Computed values

We ran r²SCAN on CaY3Au2 in Pmc21 and found that its bulk modulus K is 60 GPa.
When orthorhombic BaAu2GeSe4 in I222 is calculated with r²SCAN+rVV10, the bulk modulus K is 34 GPa.
When triclinic Rb2NaNpF6 in P-1 is calculated with r²SCAN, the bulk modulus K is 36 GPa.
When monoclinic La6AsP3Se2 in C2/m is calculated with r²SCAN+rVV10, the bulk modulus K is 77 GPa.
When orthorhombic yttrium manganite is calculated with r²SCAN+U, the bulk modulus K is 172 GPa.
When wurtzite-stannite copper cadmium germanium sulfide in Pmn21 is calculated with r²SCAN, the bulk modulus K is 76 GPa.
We ran r²SCAN+U on tetragonal Ba2NbVO6 in I4/mmm and found that its bulk modulus K is 165 GPa.
When tetragonal Pd14InSb in P4/mmm is calculated with r²SCAN, the bulk modulus K is 174 GPa.
We ran r²SCAN on Nb14PtGa in Cmmm and found that its bulk modulus K is 183 GPa.
When C20H16Cd2N10O16 in P-1 is calculated with r²SCAN+rVV10, the bulk modulus K is 25 GPa.
We ran r²SCAN on tetragonal Lu2Pd2In in P4/mbm and found that its bulk modulus K is 101 GPa.
We ran r²SCAN on monoclinic Ba6Sr3Mg in P21/m and found that its bulk modulus K is 10 GPa.
We ran r²SCAN+rVV10 on tetragonal SrCa2BiP in P4/mmm and found that its bulk modulus K is 38 GPa.
When tetragonal SrAg4Zn2 in I4/mmm is calculated with r²SCAN, the bulk modulus K is 73 GPa.
We ran r²SCAN on Bi2MgRuO6 in P21/c and found that its bulk modulus K is 112 GPa.
When SrIr3Cu2 in P6/mmm is calculated with r²SCAN, the bulk modulus K is 170 GPa.
We ran r²SCAN+rVV10 on BaLa2Se4 in I-42d and found that its bulk modulus K is 58 GPa.
When tetragonal RhPd2Pt3 in P4/mmm is calculated with r²SCAN, the bulk modulus K is 226 GPa.
When orthorhombic Sr4AlRuO8 in Cmmm is calculated with r²SCAN, the bulk modulus K is 134 GPa.
We ran r²SCAN on witherite (barium carbonate) in Pnma and found that its bulk modulus K is 54 GPa. Experimentally, BaCO3 (Pnma) has a bulk modulus of 50.4 GPa (high-pressure X-ray diffraction).
When orthorhombic ZrTaNi2 in Amm2 is calculated with r²SCAN, the bulk modulus K is 181 GPa.
We ran r²SCAN on CaUO2(SeO3)2 in P-1 and found that its bulk modulus K is 38 GPa.
We ran r²SCAN+U on Li6VCl8 Suzuki phase and found that its bulk modulus K is 31 GPa.
We ran r²SCAN on tetragonal Ni2CuGa in P4/mmm and found that its bulk modulus K is 189 GPa.